Crystal	Space group	Functional	Remark	Result	experiment
monoclinic BeCN$_2$	P2$_1$/c	HSE	-	calculated least direct gap 3.07 eV	-
ilmenite CoTiO$_3$	-	r2SCAN+U	-	calculated least direct gap 2.91 eV	-
monoclinic CuSiO$_3$	C2/m	r2SCAN+U+rVV10	-	calculated least direct gap 2.36 eV	CuSiO3 (dehydrated dioptase, R-3): band gap 3.52 eV (powder, 300 K, UV-VIS reflectance)
orthorhombic LiZn$_2$GaO$_4$	Pmn2$_1$	HSE	-	calculated least direct gap 3.73 eV	-
β-Al2TiO5	Cmcm	HSE	-	calculated least direct gap 5.10 eV; density 3.74 g/cm³; energy above competing phases 18 meV/atom	density 3.7 g/cm³
rhombohedral Hg$_2$InNbO$_6$	R$\bar{3}$	HSE	-	calculated least direct gap 2.64 eV; calculated band gap with spin-orbit coupling 2.57 eV	-
ZnWO4	P2/c	HSE	-	calculated least direct gap 4.44 eV; calculated band gap with spin-orbit coupling 4.41 eV	-
orthorhombic SrEr$_2$Se$_4$	Pnma	HSE	4f levels left out	calculated least direct gap 2.16 eV; calculated band gap with spin-orbit coupling 2.08 eV	-
cubic TaPtAl	F$\bar{4}$3m	HSE	-	calculated least direct gap 1.21 eV	-
orthorhombic LiAl$_4$Sb$_4$Br	Pmn2$_1$	HSE	-	calculated least direct gap 1.86 eV	-
cubic HfV$_2$O$_7$	Pa$\bar{3}$	HSE	-	calculated least direct gap 4.17 eV; calculated band gap with spin-orbit coupling 4.14 eV	-
monoclinic SrLaInS$_4$	P2$_1$	HSE	-	calculated least direct gap 2.93 eV; calculated band gap with spin-orbit coupling 2.90 eV	-
monoclinic ScVO$_4$	C2/c	HSE	-	calculated least direct gap 3.52 eV	ScVO4 (I41/amd): optical gap 3.49 eV (77 K, lowest band of the luminescence excitation spectrum)
high-temperature hexagonal BaAl$_2$O$_4$	-	HSE	-	calculated least direct gap 5.77 eV; calculated band gap with spin-orbit coupling 5.61 eV	BaAl2O4 (P63): optical gap 6.5 eV (roughly, at 10 K, by ultraviolet excitation spectroscopy, on a powder)
trigonal Cd$_4$Ta$_2$O$_9$	P$\bar{3}$c1	HSE	-	calculated least direct gap 3.94 eV; calculated band gap with spin-orbit coupling 3.88 eV	-
Yb2ScTaO6	P21/c	r2SCANh	-	calculated least direct gap 1.07 eV; density 9.09 g/cm³; energy above competing phases 5 meV/atom	-
cubic Tl$_2$S	Fd$\bar{3}$m	HSE	-	calculated least direct gap 0.75 eV; calculated band gap with spin-orbit coupling 0.64 eV	Tl2S (R-3): band gap 1.2 eV
cubic ordered Ag$_2$ZnBr$_{1.5}$Cl$_{2.5}$	P$\bar{4}$3m	HSE	-	calculated least direct gap 3.05 eV	-
CuSc2Hf2N5	R-3m	HSE	-	calculated least direct gap 1.85 eV; calculated band gap with spin-orbit coupling 1.54 eV	-
TmCu3I6	P-31m, No. 162	r2SCANh	4f levels left out	calculated least direct gap 2.71 eV; calculated band gap with spin-orbit coupling 2.21 eV	-
trigonal InSbSe$_3$	P321	vdW-DF-cx	-	calculated least direct gap 0.35 eV	InSbSe3 (Pnma): band gap 0.92 eV (optical measurement)
Ba2V2O7	P-1	HSE	-	calculated least direct gap 5.28 eV; density 4.42 g/cm³; energy above competing phases -21 meV/atom	band gap 3.09 eV (powder, UV-visible absorption edge)
monoclinic Hf$_2$N$_2$Po	C2/c	HSE	-	calculated least direct gap 1.49 eV; calculated band gap with spin-orbit coupling 1.05 eV; density 10.35 g/cm³; energy above competing phases 4 meV/atom	-
GeAs2O5	P21	HSE	-	calculated least direct gap 5.03 eV; calculated band gap with spin-orbit coupling 4.97 eV	-